First-principles data

With Boltzmann equation in PET-MAD, on a structure that the potential relaxed and DFT didn't, we obtain for SnSr3SiSe7 [P6_3] (temperature: 300) a coherence (tunnelling) conductivity normalised to total κL at 300 K (BTE, MLIP force constants) of 18 %, a relative contribution of four-phonon processes to the scattering of heat-carrying modes at 300 K, from the Boltzmann transport equation with a machine-learned potential of 6 % and a phonon MFP at 50% of cumulative κL at 300 K from the Boltzmann transport equation with an MLIP of 23.9 nm.
With DFT-PBEsol, we obtain for paraguanajuatite (dibismuth triselenide) a V/N of 28.3 A^3/atom. As measured, Bi2Se3 (R-3m) has a volume of 28.38 Å³/atom (diffraction).
Calculations on Ga2Zn2La [I4/mmm] with DFT-r2SCAN yield an electrical resistivity due to phonon scattering at 300 K along the least resistive direction of 13.12 uOhm cm, a maximum-to-minimum directional resistivity ratio of 1.17, a Ziman resistivity ρe-ph at T = 77 K (r²SCAN) of 2.52 uOhm cm, a phonon-limited (1/ρ)(dρ/dT) at T = 300 K from r2SCAN of 0.35 % per K, a τ_Drude (300 K, r2SCAN) of 13.3 fs and a ħω_p (r²SCAN) of 5.16 eV.
With DFT-HSE06, we obtain for Sn2AsBr [R-3m] a calculated energy gap of 0.00 eV.
Calculations on La7Ge2As5 [Cmmm] with PBEsol, Reuss's bound at 300 K yield a Reuss-averaged bulk modulus at 300 K (PBEsol) of 65.5 GPa.
Calculations on In2La5Ca [I4/mmm] with anisotropic Eliashberg theory in PBEsol yield a Tc obtained by solving the anisotropic Eliashberg equations of 6.1 K.
Calculations on BeNiCo2Si4 [R-3m] with DFT-r2SCAN yield a V/N of 11.6 A^3/atom.
With r2SCAN with spin-orbit coupling, we obtain for ordered LiBa0.5Sr0.5Bi [P-3m1] an E_inv (r2SCAN, negative for inverted bands) of 0.60 eV.
With time-dependent LDA, we obtain for TcHfN [P4/nmm] a main EELS peak energy (TDDFT) of 25.0 eV.
Calculations on PtPdLu2 [Fm-3m] with DFT-PBEsol yield an ω_log of 8.3 meV and a λ × mean-squared phonon energy of 30 meV².
With DFT-r2SCAN, we obtain for KSCl5 [C2] a calculated density of 2.21 g cm⁻³, a signed distance to the hull of all other phases (positive above) of 74 meV/atom and a cohesive energy (E_coh) of 2.24 eV per atom.
Calculations on AlZnAu2 [Fm-3m] with DFT-r2SCAN yield a net magnetic moment μ of 0.00 μB/atom.
With r2SCAN+rVV10, we obtain for Cs2NiSb2 [Cmmm] a V/N of 36.1 A^3/atom.
Calculations on CaLaGaO4 [Pnma] with DFT-r2SCAN yield an E_f of -3.05 eV per atom.
With r2SCAN+rVV10, we obtain for Ga4HgAs4Se [R3m] an effective hole mass mh* along the direction of largest mass of 1.37 m_e, a separation ΔE between the top valence band and the next lower band at the hole band edge of 0.00 eV, a minimum CB to CB+1 separation ΔE_min around the CBM of 0.53 eV, a minimum VB1–VB2 splitting over states near the VBM of 0.00 eV, an average effective mass of the heavier carrier of 0.44 m_e and an electron–hole directional contrast of 3.6.
Calculations on cubic barium metastannate with r2SCAN+rVV10, averaged at 300 K yield an avg. mh* of 1.92 m_e.